DFT-PBEsol predicts that ordered CdIn0.5Ga1.5O4 [R-3m] (+2.4% biaxial strain in the (0001) plane) has a lattice parameter along the a axis of 6.280 Å, a cell length c of 15.28 Å, a crystal density of 6.462 g/cm^3, an avg. NN distance rNN of 2.066 Å, a d_min(Cd–first shell) of 2.180 Å and a first-shell Cd bond distance (max.) of 2.186 Å. rev-vdW-DF2 predicts that ordered Ge0.5Sn0.5PbC [P3m1] has a volume per atom of 22.4 Å³/atom. DFT (r2SCAN) gives B6N5As [Cm] a volume per atom of 7.1 Å³/atom. Stillinger-Weber (force field) predicts that ZnCd2S2Se [P3m1] has a volume per atom of 24.0 Å³/atom. DFT-PBE gives ordered GeS0.8Se0.2 [Immm] a volume per atom of 20.6 Å³/atom. DFT-PBE gives Sn4Pd [Ccce] (-2.25% biaxial strain in the (100) plane) a first-shell Pd bond distance (max.) of 2.844 Å and a lattice strain perpendicular to the (100) planes of 1.889 %. DFT-PBEsol gives ordered Mg0.5Zn0.5Se [P3m1] (+1.5% uniaxial strain along [0001]) a lattice parameter along the a axis of 4.068 Å, a cell length c of 6.812 Å, a crystal density of 4.211 g/cm^3, an avg. NN distance rNN of 2.481 Å, a d_min(Zn–first shell) of 2.454 Å and a first-shell Zn bond distance (max.) of 2.484 Å. DFT (r2SCAN) predicts that Zr4GeO10 [Immm] has a volume per atom of 10.6 Å³/atom. DFT-PBEsol predicts that CoNi2Si6 [Immm] (-1.5% biaxial strain in the (001) plane, other dimensions held) has a DOS near EF (about ±0.2 eV) of 0.134 states/eV per atom, an E(ε) − E(0) of 7.704 meV atom⁻¹ and a mean in-plane stress σ∥ (positive = tensile) of -6.768 GPa. HSE06@PBE gives TaAlO4 [P2/c] a computed minimum vertical band gap of 5.768 eV. DFT (r2SCAN) predicts that beta-Ge3N4 [P63/m] has a volume per atom of 12.4 Å³/atom. DFT-PBE predicts that hexagonal K2CO3 (-1.5% uniaxial strain along [0001]) has a lowest zone-center optical phonon frequency (negative if imaginary) of 44.88 1/cm, a mean high-frequency relative permittivity of 2.272, a direction-averaged n(0) of 1.507 and a birefringence Δn (ne − no) of -0.140. In experiments on unstrained K2CO3 (monoclinic), the refractive index is 1.531 (at 589 nm, single index listed). SevenNet-l3i5 (machine-learned potential) gives NbZrSr2O6 [P4/mmm] a volume per atom of 14.2 Å³/atom. SevenNet-l3i5 (machine-learned potential) predicts that VLi2Se2 [P-4m2] has a lowest zone-center optical phonon frequency (negative if imaginary) of 89.71 1/cm. DFT (LDA) predicts that a sheet of MoReS4 (+3% biaxial strain in its plane) (remark: without LO-TO splitting) has a highest optical phonon frequency at Γ of 424 1/cm. DFT-PBE predicts that Ru3NdSi2 [P6/mmm] has a DOS near EF (about ±0.2 eV) of 1.008 states/eV per atom. HSE03 gives IrTe2 [Pa-3] a computed band gap of 0.00 eV. Measurements on IrTe2 (C2/m) find a band gap of 0 eV (a metal, no gap). PBE+D3(BJ) predicts that nevskite (BiSe) (-0.5% biaxial strain in the (0001) plane) has an E(ε) − E(0) of 0.368 meV atom⁻¹ and a mean in-plane stress σ∥ (positive = tensile) of -0.394 GPa. DFT-PBE gives KGeAsCl2 [P-6m2] (at 4.5 GPa) a volume per atom of 26.5 Å³/atom. rev-vdW-DF2 gives Al2Nb3Ti3C4 [P-3m1] a DOS near EF (about ±0.4 eV) of 0.330 states/eV per atom. DFT-PBEsol predicts that SnAlZn3Ag3 [Pm] has a volume per atom of 17.3 Å³/atom. DFT-PBE predicts that Na3As-type Rb3As (+2% biaxial strain in the (0001) plane) has a lattice parameter along the a axis of 6.297 Å, a cell length c of 10.82 Å, a crystal density of 2.961 g/cm^3, an avg. NN distance rNN of 3.561 Å, a d_min(Rb–first shell) of 3.536 Å and a first-shell Rb bond distance (max.) of 4.091 Å. Experimentally, unstrained Rb3As (Na3As type, P63/mmc) has a = 6.052, c = 10.73 Å. DFT-PBEsol predicts that Zr2BiNaO6 [R3] has a Debye temperature derived from elastic moduli of 436.2 K. DFT-PBEsol predicts that CdPb3Te4 [Imma] has an energy difference ΔE with respect to the P4/mmm ordered configuration of -6.226 meV atom⁻¹.